First-principles data

C5GdTa4 (I4/m, #87) by DFT (r2SCAN) → V/N 11.9 Å^3/atom
Zr5Sb3As (P63/mcm) by DFT (r2SCAN) → V/N 21.3 Å^3/atom
CuGe2P3 (Imm2, #44) by DFT (r2SCAN) → V/N 19.1 Å^3/atom
NbNiSn (F-43m, #216) by DFT (r2SCAN) → V/N 17.8 Å^3/atom
CaMgP2S6 (R3) by DFT (r2SCAN) → V/N 23.5 Å^3/atom
AuBr3ClK (P-1, #2) by r²SCAN+rVV10 → V/N 29.8 Å^3/atom
Co3LiRh4 (P4/mmm, #123) by DFT (r2SCAN) → V/N 12.8 Å^3/atom
GeMnTe4Tl2 (I-42m, #121) by DFT-PBE → V/N 32.4 Å^3/atom [lab value: volume 30.70 Å³/atom (175 K, diffraction)]
ClF2HgRb (C2/m, #12) by r²SCAN+rVV10 → V/N 21.7 Å^3/atom
stannite CdCu2S4Sn by DFT (r2SCAN) → V/N 21.2 Å^3/atom
Cu3SnI6 (P312) by r²SCAN+rVV10 → V/N 31.4 Å^3/atom
CuNdSi (P63/mmc, #194) by DFT (r2SCAN) → V/N 20.3 Å^3/atom [lab value: volume 20.01 Å³/atom (diffraction)]
ilmenite-type CaO3Pb by DFT (r2SCAN) → V/N 14.5 Å^3/atom
TlBiF6 (Fm-3m) by hybrid DFT (HSE06) → V/N 27.4 Å^3/atom
Cu5U (F-43m, #216) by DFT-PBE → V/N 14.6 Å^3/atom
La2O2Te (I4/mmm, #139), spin-restricted by DFT (r2SCAN) → V/N 22.5 Å^3/atom [lab value: La2O2Te (I4/mmm): volume 22.13 Å³/atom (diffraction)]
BNi8Si4Th (I4/mcm, #140) by DFT (r2SCAN) → V/N 11.8 Å^3/atom
(C3H3N3)2(I2) (P-1) by r²SCAN+D4 → V/N 14.5 Å^3/atom
Lu2ZnHfO6 (Ibca) by r²SCANh → V/N 12.9 Å^3/atom
Cl6NiRb2 (Fm-3m, #225) by DFT (r2SCAN) → V/N 26.3 Å^3/atom
AlF5K2 (P4/mmm, #123) by r²SCAN+rVV10 → V/N 15.7 Å^3/atom [lab value: volume 16.45 Å³/atom (diffraction)]
CePtSi (I41md) by DFT-PBE → V/N 21.0 Å^3/atom
CaLi2Pb (Fm-3m, #225) by r²SCAN+rVV10 → V/N 21.1 Å^3/atom
ordered K0.5Li0.5F (Pna21, #33) by DFT (r2SCAN) → V/N 14.0 Å^3/atom